NbMo11Al4 (I-42m) by vdW-DF3-opt1 -> D(E) averaged from about 0.4 eV below to about 0.4 eV above EF 0.425 states/eV per atom
Sr2AcYO4I2 (Amm2, orthorhombic) by revTPSS (remark: doubtful) -> direction-averaged hole mass mh (harmonic mean) 1.804 m₀
PdNiCuIn2 (P3m1), neutral In-on-Pd antisite, 30-atom cell, from the pure elements by MACE-MPA-0 (machine-learned potential) -> defect formation enthalpy ΔHf 0.65 eV
TaW3S5Se3 (P3m1, trigonal) by DFT-r2SCAN -> D(E) averaged from about 0.4 eV below to about 0.4 eV above EF 0.181 states/eV per atom
Y4N2STe2 (C2/m) by PET-MAD-S 1.6 (machine-learned potential) (remark: without LO-TO splitting) -> maximum zone-center phonon frequency (no LO-TO splitting) 638 cm^-1
Bi3AsS3(010) slab (P21/m, monoclinic), d_slab = 6.2 Å by HISS -> computed bandgap energy 0.41 eV
Mn2Fe3Ni3 (P4mm, tetragonal), copper incorporated on the nickel sublattice (CuNi) (next to 4 Fe, 4 Mn and 4 Ni), sublattice concentration 1/12 by DFT-r2SCAN -> D(E) averaged from about 0.4 eV below to about 0.4 eV above EF 0.614 states/eV per atom, electron spin polarization in an energy window around EF -49.46 %, total spin magnetic moment of the cell 70.7 μ_B, maximum local spin moment 3.661 μ_B
CdHg4STe4(100) slab (Imm2, orthorhombic), d_slab = 9.0 Å by DFT-r2SCAN -> electron affinity (EA) 4.24 eV
La3Ag4Sn2Ge2 (C2/m, monoclinic), aluminum incorporated on the tin sublattice (AlSn), sublattice concentration 1/6 by SOGGA -> D(E) averaged from about 0.4 eV below to about 0.4 eV above EF 0.348 states/eV per atom
kawazulite (Bi2Te2Se), magnesium incorporated on the bismuth sublattice (MgBi), sublattice concentration 1/14 by HSE06+D3(BJ) -> computed largest eigenvalue gap in the neighborhood of the Fermi level 0.666 eV, computed HOMO-LUMO gap 0.000 eV [experiment: undoped Bi2Te2Se (kawazulite, rhombohedral tetradymite-type, R-3m): band gap 0.3 eV (single crystal, 295 K, infrared reflectance with Kramers-Kronig analysis)]
Fe4PdNi7 (Cmmm, orthorhombic) by PET-OMat-S (machine-learned potential) -> Hill shear modulus 69.74 GPa, Young's modulus (Voigt–Reuss–Hill average) 183.3 GPa, maximum zone-centre vibrational frequency of the computational cell 281.7 cm^-1, enthalpy of mixing ΔH_mix from the Cmmm end members Fe5Ni7 and Pd5Ni7 -2.805 meV/atom, Poisson's ratio (Hill) 0.314, polycrystalline longitudinal elastic wave velocity vl 5.372 km/s
InGa4AlSb6 (Cm, monoclinic), neutral vacant antimony site (VSb) (site 4 of 4), 36-site supercell, all Δμ = 0 relative to the elemental phases by DFT-PBEsol (remark: doubtful) -> defect formation enthalpy ΔHf 2.35 eV
Pt3Pd7 (C2/m), (100) surface, 13.7 Å film by HSEsol -> D(E) averaged from about 0.2 eV below to about 0.2 eV above EF 1.121 states/eV per atom
Zr2Sn (P4/nmm) by MACE-MPA-0 (machine-learned potential) -> K0 92 GPa
Ga8P2As5Sb (Pm, monoclinic) by DFT-HSE06 -> computed largest eigenvalue gap in the neighborhood of the Fermi level 0.873 eV, computed HOMO-LUMO gap 0.873 eV
ordered In0.5Al0.5S (Ima2, orthorhombic), germanium incorporated on the aluminum sublattice (GeAl), sublattice concentration 1/8 by DFT-HSE06 (remark: doubtful: it includes the strain energy of another functional's geometry) -> substitutional energy 3.30 eV
Be2SnSiSb3As (P1, triclinic) by DFT-r2SCAN -> polycrystalline shear wave velocity 2.861 km/s, θD^el 322.8 K
CaAuZn3 (C2/c, monoclinic), neutral vacant calcium site (VCa), cell size N_atoms = 30 by SG4 -> D(E) averaged from about 0.4 eV below to about 0.4 eV above EF 0.413 states/eV per atom
TiIr2Ga(100) slab (I4/mmm, tetragonal), d_slab = 8.1 Å by optPBE-vdW -> vacuum work function 4.65 eV
ScSe2(001) slab (C2/m, monoclinic), d_slab = 10.4 Å by DFT-HSE06 -> electron affinity (EA) 3.94 eV
xifengite (Fe5Si3) by DFT-PBEsol -> unit-cell parameter a 6.611 Å, c 4.622 Å [experiment: a = 6.759, c = 4.72 Å (D8_8)]
Al4PAsSb2 (I-4, tetragonal), neutral vacant arsenic site (VAs), 40-site supercell, all Δμ = 0 relative to the elemental phases by DFT-HSE06 (remark: doubtful: it includes the strain energy of another functional's geometry) -> defect formation enthalpy ΔHf 4.20 eV
TaMo2S6, neutral vacant sulfur site (VS) (next to 2 Mo and 1 Ta) in a sheet, 27-site supercell, all Δμ = 0 relative to the elemental phases by r²SCAN+SOC -> defect formation enthalpy ΔHf 2.93 eV
Be4CdTe5 (I-4m2) by DFT-PBEsol -> formation energy -0.33 eV atom⁻¹